Calculated properties

In the lab, Mg2SnS4 (Pnma) shows a band gap of 2.05 eV (orthorhombic, approximate). Within HSE06@PBE, Mg₂SnS₄ (space group Pnma, No. 62) is found to have a computed maximum gap around the Fermi energy of 3.100 eV and a computed occupied-unoccupied gap of 3.100 eV.
N substituting for O (next to 4 Zn) in MgCdZn2O4 (space group P3m1) (1 in 16) was studied in GGA-PBE, where its computed maximum gap around the Fermi energy equals 0.378 eV and its computed occupied-unoccupied gap equals 0.000 eV.
Within GGA-PBE, a neutral Zn vacancy (site 1 of 4) in Mg3Zn4S6Se (space group P1) (28-atom cell) (remark: doubtful: the moment doesn't fit the electron count, so bands are partly filled on this k-mesh) is found to have a computed maximum gap around the Fermi energy of 2.283 eV and a computed occupied-unoccupied gap of 0.000 eV.
Within PBE0@PBE, a neutral Te monovacancy (VTe) in Cd₂SeTe (space group P3m1, No. 156) (36-atom supercell at +1.5% (0001) epitaxial strain) is found to have a computed maximum gap around the Fermi energy of 2.069 eV and a computed occupied-unoccupied gap of 2.069 eV.
AlB6N7 (space group R3) was studied in vdW-DF-cx, where its computed maximum gap around the Fermi energy equals 3.850 eV and its computed occupied-unoccupied gap equals 3.850 eV.
Within LAK, Pb₄SnSe₅ (space group C2/m, No. 12) is found to have a computed maximum gap around the Fermi energy of 0.608 eV and a computed occupied-unoccupied gap of 0.608 eV.
As measured, undoped HfO2 (monoclinic, P21/c) has a band gap of 5.7 eV. Within PBE0@PBE, a Si-on-Hf substitution (SiHf) in hafnium dioxide (space group P4₂/nmc, No. 137) (biaxial ε_∥ = +3% on (001), 25% Si) is found to have a computed maximum gap around the Fermi energy of 6.440 eV and a computed occupied-unoccupied gap of 6.440 eV.
In experiments on undoped HfSiO4 (amorphous), the band gap is 6.0 eV. An Y-on-Hf substitution (YHf) in hafnium orthosilicate (space group Cmmm, No. 65) (1/4 substitution) was studied in r²SCAN, where its computed maximum gap around the Fermi energy equals 2.752 eV and its computed occupied-unoccupied gap equals 0.000 eV.
Within PBE0, a neutral Na-on-Lu antisite defect (NaLu) in LuNaSSe (space group I4₁md, No. 109) (32-atom host supercell) (remark: doubtful: the moment doesn't fit the electron count, so bands are partly filled on this k-mesh) is found to have a computed maximum gap around the Fermi energy of 2.946 eV, a computed occupied-unoccupied gap of 0.000 eV, a total spin moment per cell of 1.25 μB and a largest on-site spin moment of 0.194 μB.
Within PBE+D3(BJ), a Cd-on-In substitution (CdIn) in InGa₃Se₃S (space group P3m1, No. 156) (1/4 substitution) is found to have a computed maximum gap around the Fermi energy of 0.542 eV and a computed occupied-unoccupied gap of 0.000 eV.
SnGe₃Si₂N₈ (space group R3m, No. 160) was studied in PBEsol+D3(BJ), where its computed maximum gap around the Fermi energy equals 1.928 eV and its computed occupied-unoccupied gap equals 1.928 eV.
As measured, undoped BiSeI (SbSI type, Pnma) has a band gap of 1.32 eV. A neutral I monovacancy (VI) in bismuth selenide iodide (space group Pnma, No. 62) (24-atom host supercell) was studied in PBE+D3(BJ), where its computed maximum gap around the Fermi energy equals 1.040 eV and its computed occupied-unoccupied gap equals 0.000 eV.
Within GFN1-xTB (tight binding), Al substituting for Si (site 4 of 6) in Ge2Si3 (space group Cm) (1 in 18) is found to have a computed maximum gap around the Fermi energy of 0.285 eV and a computed occupied-unoccupied gap of 0.000 eV.
A Cl-on-Se substitution (ClSe) in CdZnSeTe (space group Pmm2, No. 25) (1/8 substitution) was studied in GGA-PBE, where its computed maximum gap around the Fermi energy equals 0.594 eV and its computed occupied-unoccupied gap equals 0.000 eV.
Measurements on undoped Li2MnO3 (C2/m) find an optical gap of 2.03 eV (roughly, at an unstated temperature, from the optical absorption edge). Within PBEsol+U, a neutral Mn monovacancy (VMn) in monoclinic Li₂MnO₃ (36-atom host supercell) is found to have a computed maximum gap around the Fermi energy of 1.640 eV and a computed occupied-unoccupied gap of 0.000 eV.
Experimentally, undoped ZnSe (F-43m) has a band gap of 2.6 eV (300 K). Within PBE+D3, a neutral Zn monovacancy (VZn) in sphalerite zinc(II) selenide (32-atom host supercell) (remark: doubtful: the moment doesn't fit the electron count, so bands are partly filled on this k-mesh) is found to have a computed maximum gap around the Fermi energy of 1.403 eV and a computed occupied-unoccupied gap of 0.000 eV.